| crystal | symmetry | expt. | method | result |
|---|---|---|---|---|
| Ni6RhGe | C2/m | - | r²SCAN | average volume per atom 11 A^3/atom |
| orthorhombic As1 La2 Pt8 | #38 | - | r²SCAN | shear modulus G 58.5 GPa; tensile modulus 158 GPa; Poisson's coefficient ν 0.35; D_calc 15.2 g/cc; bulk modulus −V(∂P/∂V) 169 GPa; universal anisotropy index A^U 0.15 |
| triclinic Co1 Ni2 O24 P6 Ti3 | #1 | - | r2SCAN+U | compression modulus 141 GPa |
| monoclinic O4 Se4 Ti1 Y4 | #12 | - | r²SCAN | n(Se 4p) per atom summed over filled states 4.7; centroid of the occupied Se 4p PDOS (E_VBM = 0) -1.84 eV |
| NaAgZrSe3 | P21/m | - | r²SCAN | n(Ag 4d) per atom summed over filled states 9.8; centroid of the occupied Ag 4d PDOS (E_VBM = 0) -4.42 eV; n(Zr 4d) per atom summed over filled states 2.7; n(Se 4p) per atom summed over filled states 4.7; centroid of the occupied Se 4p PDOS (E_VBM = 0) -2.65 eV |
| trigonal Bi1 Hf1 O6 Ta1 | #163 | - | r²SCAN | calculated VBM–CBM gap 2.8 eV |
| AgCrP2S6 | P2/c | optical gap 1.32 eV (300 K, absorption onset from transmission and reflection) | HSE | calculated direct band gap 2.33 eV |
| C17H23Cl2N3O2Zn | P1 | - | r2SCAN+rVV10 | calculated direct band gap 3.04 eV |